Computed values

## Lu2Ge2O7 (P-1)
r2SCAN results
atomic volume: 12 Å3/atom
observed: Lu2Ge2O7 (P41212): volume = 12.57 Å³/atom (diffraction)

## Ag2WO4 (Pnnm)
r2SCAN results
mean Ag Bader volume: 18.1 Å3
mean W Bader volume: 9.1 Å3
mean O Bader volume: 12.4 Å3